First-principles data

Experimentally, Fe2ZnO4 (Fd-3m) has a = 8.455 Å (polycrystal, XRD). r2SCANh gives spinel Fe₂ZnO₄ a length of lattice vector a of 8.413 Å.

DFT (r2SCAN) predicts that GaZn₂Ca₈ [Cm, No. 8] has a magnitude of the Ga quadrupole coupling constant of 28.7 MHz and a highest Ga NQR frequency of 14.4 MHz.

r2SCAN+rVV10 gives the 197Au Mössbauer parameters of Au₂Lu₅Te₂ [Cmce, No. 64] an Au quadrupole splitting of 1.73 mm/s, a principal EFG component Vzz at the Au site of 16.3 ×10²¹ V/m² and a quadrupole asymmetry parameter for gold of 0.08.

DD-RSH-CAM predicts that interstitial Ti in LiNbO3-type TiMgO₃ has a trap level Et − Ev (+4/+3) of 4.09 eV and a trap depth Ec − Et (+4/+3) of 2.37 eV.

r2SCAN+rVV10 predicts that NiIrBi6 [C2/m] has a magnitude of the Ir quadrupole coupling constant of 50.1 MHz and a highest Ir NQR frequency of 28.8 MHz.

r2SCAN with HSE06 band edges gives an Al dopant on a Hf site in SnHfO₄ [Cmmm, No. 65] (in the growth regime where the defect forms most readily) (remark: further charges may be stable) an E_f(q = 0, EF = E_VBM) of 2.10 eV and an E_f(q = -1, EF = E_VBM) of 3.19 eV.

DFT (r2SCAN) predicts that P on C's site next to P on C's site in C [Fd-3m] (remark: P_C–P_C(0) is lower with its parts further apart; P_C–P_C(-1) is lower with its parts further apart) has a trap level Et − Ev (0/−1) of 4.36 eV.

r2SCAN+rVV10 predicts that Au₂AgPS₄ [I222, No. 23] has a principal EFG component Vzz at the Au site of -43.4 ×10²¹ V/m², a quadrupole asymmetry parameter for gold of 0.30, a magnitude of the Au quadrupole coupling constant of 575 MHz and a highest Au NQR frequency of 292 MHz.

DFT (r2SCAN) gives SrRhTeO6 [P312] an rms vibrational amplitude of oxygen in the c direction at 298 K of 0.094 Å and an O RMS displacement ⊥ c at 298 K of 0.087 Å.

DFT (r2SCAN) gives NiPt3 [P-6m2] an on-site magnetic moment m_Ni of 1.18 Bohr magnetons.

r2SCAN+rVV10 shifted to the HSE06 gap gives Cs₂As₃ [Fmmm, No. 69] an index of refraction at 589 nm of 1.60.

r2SCAN+rVV10 gives CsHgN [C2/m] a ΔE_hull of 54 meV/atom, a crystal binding energy relative to isolated atoms of 2.34 eV/atom, a density of states at the Fermi energy of 0.58 per eV per atom, a band value of the electronic specific heat coefficient of 4.08 mJ/(mol K²), a volumetric mass density of 5.86 g cm⁻³ and a heat of formation with spin-orbit effects included of -0.244 eV/atom.

HSE06 + spin-orbit coupling predicts that electrons in FeTiTe [F-43m] has a maximum S²σ/τ at 300 K of 44 ×10¹⁰ W/(m K² s), a maximum S²σ/τ at 600 K of 73 ×10¹⁰ W/(m K² s) and a maximum S²σ/τ at 900 K of 88 ×10¹⁰ W/(m K² s).

r2SCAN with HSE06 band edges gives an O dopant on a N site in orthorhombic MgSiN₂ [Pna2₁, No. 33] (Wyckoff position 4a at (0.05, 0.6, 0.36), chemical potentials most favourable to the defect) an E_f(q = -3, EF = E_VBM) of 19.80 eV.

DFT (r2SCAN) predicts that Ir₂RhCo₂Ca₂B₄ [Fmmm, No. 69] has a quadrupole asymmetry parameter for rhodium of 0.50, a principal EFG component Vzz at the Ir site of 24.0 ×10²¹ V/m² and a quadrupole asymmetry parameter for iridium of 0.17.

DFT (r2SCAN) gives SrTi4O8 [C2/m] a ΘCW of 184 K.

r2SCAN+rVV10 gives BiHgSb [C2/m, No. 12] a principal EFG component Vzz at the Hg site of -26.0 ×10²¹ V/m², a quadrupole asymmetry parameter for mercury of 0.05, a magnitude of the Hg quadrupole coupling constant of 244 MHz and a highest Hg NQR frequency of 122 MHz.

DFT (r2SCAN) predicts that OsBiCaO₆ [P3̄1c, No. 163] has a spin stiffness D of 893 meV Å² and an exchange stiffness parameter of 2.9 pJ/m.

r2SCAN + spin-orbit coupling predicts that Zr2Mn2Sn [Cmmm] has a mL(Mn) with spins along the c direction of 0.007 Bohr magnetons and a Mn orbital moment for magnetization along [1 0.42 0] of 0.002 Bohr magnetons.

r2SCAN+rVV10 gives MgPSeS2 [C2/m] an rms atomic displacement of magnesium per Cartesian direction at 298 K of 0.118 Å, an rms atomic displacement of phosphorus per Cartesian direction at 298 K of 0.093 Å, an rms atomic displacement of selenium per Cartesian direction at 298 K of 0.105 Å and an rms atomic displacement of sulfur per Cartesian direction at 298 K of 0.107 Å.

r2SCAN+rVV10 gives the 193Ir Mössbauer spectrum of RbCoIrCl6 [C2] an Ir quadrupole splitting of 0.32 mm/s, a principal EFG component Vzz at the Ir site of 2.09 ×10²¹ V/m² and a quadrupole asymmetry parameter for iridium of 0.14.

r2SCAN + spin-orbit coupling predicts that valence-band holes in Ge₂As₂Te₅ [P3̄m1, No. 164] (remark: The undoped crystal's own electrons and holes change the coefficient by 10 μV/K or more up to 10¹⁸ per cm³ at 300 K, up to 10¹⁹ at 600 K and up to 10²⁰ at 900 K, and the second set's often at heavier doping and lower temperature too. Those values, of which some even have their sign reversed, hang on the gap, and on giving electrons and holes the same relaxation time. r2SCAN usually makes a gap too narrow. HSE06 gives these bands a gap of 0.37 eV) has a maximum S²σ/τ at 900 K of 93 ×10¹⁰ W/(m K² s).

DFT (r2SCAN) predicts that GaPt₆Ba₂Ge [R3̄m, No. 166] has a principal EFG component Vzz at the Pt site of 24.4 ×10²¹ V/m² and a quadrupole asymmetry parameter for platinum of 0.86.

DFT (r2SCAN) gives In₃PtPd₂Mg₃ [P6̄2m, No. 189] a principal EFG component Vzz at the Pt site of 17.3 ×10²¹ V/m² and a quadrupole asymmetry parameter for platinum of 0.00.

r2SCAN + spin-orbit coupling predicts that Bi₂MnZr₃Sc₃ [P6̄2m, No. 189] has a magnetocrystalline anisotropy energy per unit volume of 0.42 MJ/m³ and a MAE of 0.55 meV per magnetic atom.

r2SCAN + spin-orbit coupling gives Ba₃GeO [Pnma, No. 62] (remark: The undoped crystal's own electrons and holes change the coefficient by 10 μV/K or more up to 10¹⁹ per cm³ at 600 K and up to 10²⁰ at 900 K, and the second set's often at heavier doping and lower temperature too. Those values hang on the gap, and on giving electrons and holes the same relaxation time. r2SCAN usually makes a gap too narrow) a Seebeck coefficient α at 900 K without doping of -3 uV/K.

DFT (r2SCAN) gives Cr2FeNi [Cmm2] a theoretical electronic band gap of 0.00 eV.

hybrid DFT (HSE06) gives a H interstitial in non-crystalline O₇₁.₄₃Nb₂₈.₅₇ (mean across sites, Fermi energy at the valence band edge, with molecular H₂ as the reference state) (remark: this method failed its lab check; a learned potential made the glass; the carrier often lies away from the defect) a formation energy of the 0 charge state of 0.04 eV and a formation energy of the -1 charge state of 4.04 eV.

r2SCAN + spin-orbit coupling gives RhCo₂Sc₄ [R3̄m, No. 166] an orbital moment μL of Co for spins parallel to the a axis of 0.040 Bohr magnetons, a Co orbital moment for magnetization along [0.50 1 0.28] of 0.041 Bohr magnetons and a Rh orbital moment for magnetization along [0.50 1 0.28] of 0.006 Bohr magnetons.

r2SCAN + spin-orbit coupling predicts that Pt₆MnHf [P4/mmm, No. 123] has a magnetocrystalline anisotropy energy per unit volume of -1.69 MJ/m³.

r2SCAN+rVV10 predicts that the 197Au Mössbauer parameters of Au₂SbTe₂ [P3̄m1, No. 164] has an Au quadrupole splitting of 0.64 mm/s, a principal EFG component Vzz at the Au site of 6.06 ×10²¹ V/m² and a quadrupole asymmetry parameter for gold of 0.00.

DFT (r2SCAN) gives HfTi3Rh2 [P4mm] an interstitial electron count per f.u. of 0.18.